crystal & symmetry & experiment & theory & static dielectric constant ε$_{0}$ \\
\hline
Cu$_{2}$Bi$_{2}$O$_{2}$TeSe & P4mm, tetragonal & - & r²SCAN & 119.0 \\
RbZn$_{2}$BO$_{3}$Cl$_{2}$ & R32, rhombohedral & - & r²SCAN & 4.7 \\
La$_{2}$Si$_{2}$O$_{7}$ (lanthanum disilicate) & C2/m, monoclinic & - & r²SCAN & 10.6 \\
Y3Sc2Al3O12 & Ia-3d & - & r²SCAN & 13.7 \\
KVP2S7 & C2 & - & r2SCAN and HSE06 & 11.6 \\
potassium yttrium copper sulfide (KY$_{2}$CuS$_{4}$) & Cmcm, orthorhombic & - & r²SCAN & 13.6 \\
Al3CrO6 & Pc & - & r2SCAN+U and HSE06 & 10.1 \\
barium hafnium selenide (Ba$_{3}$Hf$_{2}$Se$_{7}$) & I4/mmm, tetragonal & - & r2SCAN and r2SCAN+rVV10 & 47.0 \\
barium titanium sulfide (Ba$_{3}$TiS$_{5}$) & I4/mcm, tetragonal & - & r2SCAN and r2SCAN+rVV10 & 16.5 \\
ZrP$_{2}$S$_{7}$ & Fddd, orthorhombic & - & r2SCAN and r2SCAN+rVV10 & 7.6 \\
Ni(O2)2F2 & Pca21 & - & r2SCAN+rVV10 and HSE06 & 3.4 \\
barium manganese aluminum fluoride (BaMnAlF$_{7}$) & C2/c, monoclinic & - & r2SCAN+U and HSE06 & 11.4 \\
Ruddlesden-Popper Mn$_{2}$Sr$_{3}$O$_{7}$ & - & - & r2SCAN+U and PBEsol+U & 31.8 \\
Ag2V2O7 & C2/m & - & r2SCAN and HSE06 & 12.3 \\
BaMoO4 & I41/amd & BaMoO4 (I41/a): static permittivity = 9.3 (ceramic, microwave frequency) & r²SCAN & 7.2 \\
silver scandium titanium sulfide (Ag$_{2}$Sc$_{2}$TiS$_{6}$) & P-31m, trigonal & - & r²SCAN & 35.1 \\
gallium selenide (Ga$_{2}$Se$_{5}$) & I4/m, tetragonal & - & r2SCAN and r2SCAN+rVV10 & 23.4 \\
LiGeBO$_{4}$ & I-4, tetragonal & static permittivity = 6.28 (polycrystal, 97% dense, Hakki-Coleman microwave resonator) & r²SCAN & 6.3 \\
U$_{2}$O(PO$_{4}$)$_{2}$ (diuranium oxide phosphate) & Cmce, orthorhombic & - & r2SCAN+U and HSE06 & 9.3 \\
ZnCaSrSbAs & Cmc2$_{1}$, orthorhombic & - & r2SCAN and r2SCAN+rVV10 & 16.8 \\
otavite (cadmium carbonate) & - & - & r²SCAN & 9.8 \\
MnP$_{2}$S$_{6}$ & C2, monoclinic & - & r2SCAN+rVV10 and HSE06 & 10.6 \\
LaOS & Cmce, orthorhombic & - & r²SCAN & 15.3 \\
Hf(CN$_{2}$)$_{2}$ (hafnium carbodiimide) & Pbcn, orthorhombic & - & r²SCAN & 11.7 \\